| crystal | symmetry | case | functional | remark | result | lab value |
|---|---|---|---|---|---|---|
| tetragonal Al3Ni4Pt2Ge3 | I4/mmm | - | r²SCAN | - | mass per unit volume 9.851 g/cc; average nearest-neighbor distance 2.516 Å; lattice parameter along the a axis 4.053 Å; unit-cell parameter c 18.96 Å; mean distance d_avg of the 12 nearest atoms from the Pt site 2.767 Å | - |
| CaMgPH | R-3m | +1% biaxial strain in the (11-20) plane | r²SCAN | without LO-TO splitting | maximum zone-center phonon frequency (no LO-TO splitting) 1167 cm⁻¹ | - |
| Li2SnGeSeS3 | Cm | - | SevenNet-l3i5 (machine-learned potential) | - | bulk modulus B0 24 GPa | - |
| rhombohedral CdCN2 | R-3m | - | r²SCAN | - | lattice parameter along the a axis 3.547 Å; unit-cell parameter c 14.55 Å; mass per unit volume 4.790 g/cc; average nearest-neighbor distance 1.514 Å; average distance from Cd to its 6 nearest neighbors 2.372 Å | a = 3.532, c = 14.555 Å (diffraction) |
| cubic InFeMn2 | F-43m | - | PBEsol | not the ground state | mass per unit volume 8.587 g/cc; average nearest-neighbor distance 2.602 Å; lattice parameter along the a axis 6.009 Å; mean distance d_avg of the 8 nearest atoms from the In site 2.602 Å | - |
| hexagonal AgTi6Te2 | P-62m | - | PBEsol | - | bulk modulus B0 126 GPa | - |
| trigonal Mo2S3Te | P3m1 | - | r2SCAN+rVV10 | - | volume per atom 20 A^3/atom | - |
| tetragonal Ca5Sb2OTe | P4/mmm | - | HSE06 | - | calculated smallest direct gap 1.570 eV; directionally averaged hole effective mass (harmonic mean) 0.247 m_e; Voigt–Reuss–Hill shear modulus 31.02 GPa; polycrystalline Young's modulus (Hill) 76.50 GPa; elastic modulus C11 97.21 GPa; elastic modulus C12 25.01 GPa | - |
| tetragonal Hg4S3Se | I4/mmm | - | r²SCAN | - | formation energy from the elements -0.1 eV/atom | - |
| tetragonal Li2NaRbTe2 | P4mm | - | r²SCAN | - | average electron effective mass 0.28 m_e | - |
| rhombohedral ZrSeH2 | R3m | same cell size and shape as ZrSH2 | HSEsol | - | calculated smallest direct gap 0.887 eV | - |
| trigonal Lu2O2Te | P-3m1 | ε_biax = +1% in the (10-10) plane | HSE06 | - | calculated smallest direct gap 0.987 eV; strain-induced change in total energy 2.368 meV per atom; ⟨σ∥⟩ (tension positive) 2.085 GPa | - |